Simulation summary

| Compound | Symmetry | System | Theory | Remark | Result | experiment |
|---|---|---|---|---|---|---|
| Ni3V2O8 | Cmce | Au substituting for Ni (site 2 of 2), 1 in 6 | HSEsol | doubtful: the moment doesn't fit the electron count, so bands are partly filled on this k-mesh | theoretical maximum gap around the Fermi energy 1.539 eV; theoretical E_gap (HOMO-LUMO) 0.000 eV; total spin magnetic moment of the cell 10 μ_B; largest single-site spin moment (m_max) 1.702 μ_B | undoped Ni3V2O8 (Kagome staircase, Cmce): band gap = 2.29 eV (single crystal, 300 K, optical absorption) |
| BeGeSb2 | I-42d | - | CAM-B3LYP | - | theoretical maximum gap around the Fermi energy 2.912 eV; theoretical E_gap (HOMO-LUMO) 2.912 eV | - |